Simulation summary

We ran SevenNet-l3i5 (machine-learned potential) on orthorhombic WFe$_{2}$B$_{3}$ in Cmcm and found that its volume is 9 Å³ per atom. Experimentally, unstrained NiFe (P4/mmm) has a volume of 11.49 Å³/atom (diffraction). When tetrataenite (NiFe) (-1.5% equibiaxial strain in (001)) is calculated with DFT-r2SCAN, the volume is 11 Å³ per atom. We ran DFT-PBEsol on tetragonal ScInAlN$_{3}$ in I4mm (+1.5% equibiaxial strain in (001)) and found that its volume is 11 Å³ per atom. We ran DFT-PBE on trigonal Pb$_{3}$HgSTe$_{3}$ in P3m1 and found that its volume is 40 Å³ per atom.